First-principles data

- Cd1 Mg1 Te2 [P3m1]: DFT (PBEsol) (remark: doubtful) direction-averaged optical dielectric constant 6.927, static refractive index n(0) averaged over directions 2.632
- Se1 Te2 Zn3 [I-4m2], +2.4% uniaxial strain along [001]: DFT (PBEsol) (remark: doubtful) direction-averaged optical dielectric constant 8.717
- Cs1 F3 Mg1 [Pm-3m], +2.4% biaxial strain in the (001) plane: DFT-LDA direction-averaged optical dielectric constant 2.497, static refractive index n(0) averaged over directions 1.580, optical birefringence (extraordinary minus ordinary) 0.000
- C2 Hf1 Si1 [P63mc], +1% biaxial strain in the (10-10) plane: DFT (PBEsol) (remark: doubtful) direction-averaged optical dielectric constant 13.01, static refractive index n(0) averaged over directions 3.607
- Be2 Cl1 In1 N2 [P-6m2]: DFT (PBE) (remark: doubtful) direction-averaged optical dielectric constant 6.515, static refractive index n(0) averaged over directions 2.552
- MgSiN2 [P3m1], +1.5% biaxial strain in the (0001) plane, other dimensions held: RPBE (remark: doubtful) direction-averaged optical dielectric constant 4.902, static refractive index n(0) averaged over directions 2.214
- wurtzite AlSb, -1.5% biaxial strain in the (0001) plane: DFT (PBEsol) (remark: doubtful) direction-averaged optical dielectric constant 11.58, static refractive index n(0) averaged over directions 3.404 [experimental value: unstrained AlSb (F-43m): electronic permittivity 10.24 (300 K), refractive index 3.5 (at the band gap energy)]
- CsCl-type TlI: DFT (PBEsol) direction-averaged optical dielectric constant 7.693 [experimental value: TlI (Cmcm): electronic permittivity 7.7 (square of refractive index, labelled sodium D line)]
- Br2 Nb1 Se2 [C2/m], +2.4% biaxial strain in the (001) plane: PBE+D3(BJ) (remark: doubtful) direction-averaged optical dielectric constant 7.230, static refractive index n(0) averaged over directions 2.689
- vacancy-ordered double perovskite Rb2ZrCl6: DFT (PBEsol) direction-averaged optical dielectric constant 2.826, static refractive index n(0) averaged over directions 1.681, optical birefringence (extraordinary minus ordinary) 0.000
- Ag1 Al1 Mo2 O8 [P2]: DFT (PBE) (remark: doubtful) direction-averaged optical dielectric constant 7.819
- Cd1 Mg2 O6 Zn3 [Cm], -2.25% uniaxial strain along [001], other dimensions held: DFT (PBEsol) (remark: doubtful) direction-averaged optical dielectric constant 4.447, static refractive index n(0) averaged over directions 2.109
- Cl1 Cs1 F1 Rb1 [P4mm], +1.5% uniaxial strain along [110]: DFT (PBE) direction-averaged optical dielectric constant 2.172, static refractive index n(0) averaged over directions 1.474
- N2 O1 Si2 [Cmc21], +2% biaxial strain in the (100) plane: DFT-LDA direction-averaged optical dielectric constant 3.386, static refractive index n(0) averaged over directions 1.840 [experimental value: unstrained N2 O1 Si2 (Cmc21): refractive index 1.855 (at 589 nm, middle principal value)]
- 3C-SiC: PBE+D3(BJ) direction-averaged optical dielectric constant 6.944, static refractive index n(0) averaged over directions 2.635, optical birefringence (extraordinary minus ordinary) 0.000 [experimental value: electronic permittivity 6.5 (3C), refractive index 2.65 (cubic, at 589 nm); SiC (α (4H or 6H)): size of the birefringence 0.043 (single crystal, at 589 nm)]
- InAlPAs [Pmm2], at 1 GPa: DFT (PBE) (remark: doubtful) direction-averaged optical dielectric constant 10.56
- Au2 S4 W1 [P-42m], -1.5% uniaxial strain along [110]: PBE+D3(BJ) (remark: doubtful) direction-averaged optical dielectric constant 7.261, static refractive index n(0) averaged over directions 2.695
- Ga4P3As [Amm2], +1.5% uniaxial strain along [100]: DFT (PBEsol) (remark: doubtful) direction-averaged optical dielectric constant 11.38, static refractive index n(0) averaged over directions 3.374
- Mo1 S1 Se1 [P-6m2], -2.4% biaxial strain in the (0001) plane, other dimensions held: PBE+D3(BJ) (remark: doubtful) direction-averaged optical dielectric constant 14.07
- BN [F-43m], at 1.5 GPa: DFT (PBE) direction-averaged optical dielectric constant 4.610, static refractive index n(0) averaged over directions 2.147, optical birefringence (extraordinary minus ordinary) 0.000 [experimental value: BN (hexagonal layered (hBN), P63/mmc) at ambient pressure: size of the birefringence 0.9 (single crystal, at 250 nm, optically negative, imaging spectroscopic ellipsometry); BN (zincblende, F-43m) at ambient pressure: electronic permittivity 4.5, refractive index 2.117 (visible range)]
- Al1 As2 Ga2 P1 [I-4m2], -2.4% biaxial strain in the (100) plane: DFT (PBEsol) (remark: doubtful) direction-averaged optical dielectric constant 11.07, static refractive index n(0) averaged over directions 3.328
- Ca1 F2 [Fm-3m], +2% uniaxial strain along [001]: PBE+D2 direction-averaged optical dielectric constant 2.278 [experimental value: unstrained Ca1 F2 (Fm-3m): electronic permittivity 2.02 (295 K, infrared reflectivity)]
- Al1 Ga1 N2 [P3m1]: BLYP direction-averaged optical dielectric constant 4.994, static refractive index n(0) averaged over directions 2.235, optical birefringence (extraordinary minus ordinary) 0.032 [experimental value: Al0.5Ga0.5N (alloy, P63mc): electronic permittivity 4.4 (film, in the basal plane, infrared ellipsometry)]
- Hf1 O3 Sr1 [Amm2]: DFT (PBEsol) direction-averaged optical dielectric constant 4.420, static refractive index n(0) averaged over directions 2.102